First-principles data

- Fe$_2$MnSe$_4$ (space group I222, No. 23): r2SCAN meta-GGA crystallographic density D$_x$ 4.58 g/cm^3, formation energy ΔE$_{cp}$ relative to the most competing phases 44 meV/atom, cohesive energy per atom 3.75 eV/atom
- NaMn2HO2 (space group Cmc21): r2SCAN meta-GGA ΔH$_f$ -1.4 eV/atom
- Fe$_5$Si$_2$V (space group P4/mmm, No. 123): DFT (PBE) volume per atom 11 Å³ per atom
- Be$_2$NiSi (space group I4/mmm, No. 139): r2SCAN meta-GGA ΔH$_f$ -0.1 eV/atom
- Hf$_3$NZr$_3$ (space group R3, No. 146): r2SCAN meta-GGA volume per atom 20 Å³ per atom
- BiPd (space group P-43m, No. 215): r2SCAN meta-GGA volume per atom 22 Å³ per atom [experiment: BiPd (P63/mmc): volume 22.04 Å³/atom (diffraction)]
- Ge$_2$N$_4$Sn (space group Fd-3m, No. 227): r2SCAN meta-GGA volume per atom 11 Å³ per atom
- silicon carbide (space group P-3m1, No. 164): DFT (PBE) calculated direct gap E$_g$^dir 1.87 eV [experiment: SiC (3C, F-43m): smallest direct gap 6.0 eV (298 K)]
- BrCuN (space group P-3m1, No. 164): r2SCAN+D3 exfoliation energy per unit area 14.2 meV/Å^2
- Al$_2$Ba$_2$O$_7$Pb$_2$ (space group P-3, No. 147): r2SCAN meta-GGA volume per atom 17 Å³ per atom
- YIrSi (space group Pnma): r2SCAN meta-GGA crystallographic density D$_x$ 9.56 g/cm^3, formation energy ΔE$_{cp}$ relative to the most competing phases -27 meV/atom, cohesive energy per atom 6.45 eV/atom, electronic density of states at the Fermi level N(E$_F$) 0.33 per eV per atom
- barium magnesium fluoride (space group Cmc2$_1$, No. 36): r2SCAN meta-GGA r2SCAN electronic dielectric constant 2.21
- zirconium monochloride (space group R-3m, No. 166): r2SCAN+rVV10 ΔH$_f$ -1.6 eV/atom [experiment: formation enthalpy -63 kcal/mol (single crystal, 298.15 K)]
- EuKO$_6$Si$_2$ (space group P4/mmm, No. 123): r2SCAN meta-GGA crystallographic density D$_x$ 5.97 g/cm^3, formation energy ΔE$_{cp}$ relative to the most competing phases 248 meV/atom, cohesive energy per atom 5.67 eV/atom
- InRhS$_3$ (space group R-3, No. 148): r2SCANh volume per atom 19 Å³ per atom
- La$_2$LiMnO$_6$ (space group Fm-3m, No. 225): r2SCAN+U ΔH$_f$ -2.8 eV/atom
- B$_2$TaV$_2$ (space group Pmc2$_1$, No. 26): r2SCAN meta-GGA net magnetization 0.0 μB/atom
- RuSb$_2$Te (space group Immm, No. 71): r2SCAN meta-GGA net magnetization 0.0 μB/atom
- orthorhombic iodine: r2SCAN+rVV10 volume per atom 41 Å³ per atom [experiment: volume 42.63 Å³/atom (diffraction)]
- Ni3IrTa2Te4 (space group P21/m): r2SCAN+rVV10 calculated bandgap energy 0.0 eV
- Li3BO3 (space group P21/c): r2SCAN+rVV10 volume per atom 8 Å³ per atom [experiment: volume 8.74 Å³/atom (diffraction)]
- B$_6$HfW$_2$ (space group P6$_3$/mmc, No. 194): r2SCAN meta-GGA ΔH$_f$ -0.6 eV/atom
- chalcopyrite magnesium silicon arsenide: r2SCANh calculated bandgap energy 2.0 eV [experiment: optical gap 1.83 eV (at an unstated temperature)]
- CMg$_2$Ti$_2$ (space group R-3m, No. 166), NSP calculation: r2SCAN meta-GGA bulk modulus K 84 GPa
- cubic perovskite potassium vanadium trifluoride: r2SCAN linear response, mean field linear-response MFA antiferromagnetic transition temperature T_N 195 K
- AgKS$_2$ (space group P4/mbm, No. 127): HSEsol ΔH$_f$ -0.4 eV/atom
- Au$_2$BiLa$_2$ (space group P4/mbm, No. 127): DFT (PBE) crystallographic density D$_x$ 10.46 g/cm^3, cohesive energy per atom 4.29 eV/atom, electronic density of states at the Fermi level N(E$_F$) 0.51 per eV per atom
- manganese(II) bromide (space group P-3m1, No. 164): HSE06 hybrid DFT band gap narrowing due to parallel spin alignment (HSE06) 0.09 eV, FM-state bandgap (HSE06) 4.02 eV
- GaRa$_4$Te$_5$ (space group C2/m, No. 12): r2SCAN meta-GGA volume per atom 46 Å³ per atom
- W2NiIr4Ga (space group P4/mmm): r2SCAN meta-GGA volume per atom 14 Å³ per atom
- Li2Mn2Hg13O3 (space group C2/m): r2SCAN meta-GGA crystallographic density D$_x$ 11.38 g/cm^3, formation energy ΔE$_{cp}$ relative to the most competing phases 40 meV/atom, cohesive energy per atom 1.86 eV/atom, electronic density of states at the Fermi level N(E$_F$) 0.26 per eV per atom
- La$_3$Th$_4$Y$_4$ (space group I4/mmm, No. 139): r2SCAN meta-GGA net magnetization 0.0 μB/atom